PET-OMAD-S (machine-learned potential) run on infinite-layer CuSrO₂ [P4/mmm], ε_[100] = +1.5%, uniaxial finished: volume = 13 Å³ per atom
DFT-r2SCAN run on ordered In₀.₅Al₀.₅P [Pmn2₁] finished: volume = 23 Å³ per atom
DFT-r2SCAN run on PbSnCd₂PSb₃ [P1] finished: volume = 33 Å³ per atom
rVV10 run on ordered Hf₀.₅Ti₀.₅Se₂ [P2/m], under biaxial strain of +1% in the (100) plane finished: volume = 24 Å³ per atom
DFT-r2SCAN run on Cu₆PdRh [P4/mmm] finished: volume = 12 Å³ per atom
DFT (LDA) run on BiInO₄ [P2/c] finished: volume = 13 Å³ per atom
DFT-HSE06 run on Sn₃Pb₃SeS₅ [Cm], under biaxial strain of +0.75% in the (100) plane finished: volume = 28 Å³ per atom
DFT-r2SCAN run on Al₄NPAs₂ [Pm] finished: volume = 19 Å³ per atom
DFT-HSE06 run on GeSi₈C [R3m], under an applied pressure of 8 GPa finished: volume = 17 Å³ per atom
PET-OMAD-S (machine-learned potential) run on ordered Ge₀.₂₅Si₀.₇₅ [P4̄m2] finished: volume = 21 Å³ per atom
r2SCAN+rVV10 run on δ′-NbN [P63/mmc], -1.6% uniaxial strain along [0001] finished: volume = 11 Å³ per atom [lab value: unstrained NbN (P63/mmc): volume = 10.55 Å³/atom (diffraction)]
DFT-PBEsol run on Ti4NbWAl6 [C2/m] finished: volume = 16 Å³ per atom
SevenNet-0 (machine-learned potential) run on AlGa₃PN₃ [Pm], ε_[100] = -0.8%, uniaxial finished: volume = 13 Å³ per atom
r2SCAN+D3(BJ) run on Te [P3121], at 0.5 GPa finished: volume = 33 Å³ per atom [lab value: Te (P3121) at ambient pressure: volume = 33.94 Å³/atom (diffraction)]
DFT-HSE06 run on Zr2GaSb3 [P-4m2] finished: volume = 22 Å³ per atom
DFT-r2SCAN run on InB₃As₂Sb₂ [C2] finished: volume = 19 Å³ per atom
DFT-PBEsol run on RhAsSe [P2₁3], under an applied pressure of 10 GPa finished: volume = 16 Å³ per atom
DFT-PBEsol run on Zn₂CdBe₂S₅ [R3m] finished: volume = 18 Å³ per atom
DFT-PBEsol run on CdRb₂F₂I₂ [I4/mmm], under biaxial strain of -1% in the (001) plane finished: volume = 28 Å³ per atom
SCAN run on C40 WSi₂, ε_[112̄0] = -0.8%, uniaxial finished: volume = 13 Å³ per atom [lab value: unstrained WSi2 (I4/mmm): volume = 13.48 Å³/atom (diffraction)]
DFT-PBEsol run on ordered RbSr₀.₅Ca₀.₅As [P4̄m2] finished: volume = 36 Å³ per atom
DFT-HSE06 run on Cu₃NaO₂ [P3̄m1] finished: volume = 17 Å³ per atom
AM05 run on Sr2AuSb [P4/mmm] finished: volume = 30 Å³ per atom
MACE-MPA-0 (machine-learned potential) run on ordered Sn₀.₁₂₅Si₀.₈₇₅ [R3] finished: volume = 20 Å³ per atom
DFT-PBEsol run on Cu3Au-type InPt₃ finished: volume = 16 Å³ per atom [lab value: volume = 15.86 Å³/atom (diffraction)]
DFT (LDA) run on AlO [I4/mmm] finished: volume = 13 Å³ per atom
optB88-vdW run on fcc Pt finished: volume = 16 Å³ per atom [lab value: volume = 15.08 Å³/atom (diffraction)]
BEEF-vdW run on SrO₂ [Immm] finished: volume = 16 Å³ per atom [lab value: SrO2 (I4/mmm): volume = 13.76 Å³/atom (diffraction)]
HISS run on AuAgPd₂ [P2/m] finished: volume = 16 Å³ per atom
PET-MAD-S 1.6 (machine-learned potential) run on Al₃Ga₄N₅AsP [Cm] finished: volume = 13 Å³ per atom
PET-OMat-S (machine-learned potential) run on AgScTe2 [P-4m2] finished: volume = 35 Å³ per atom
r2SCAN+D3(BJ) run on In₃Pd₂ [P3̄m1] finished: volume = 20 Å³ per atom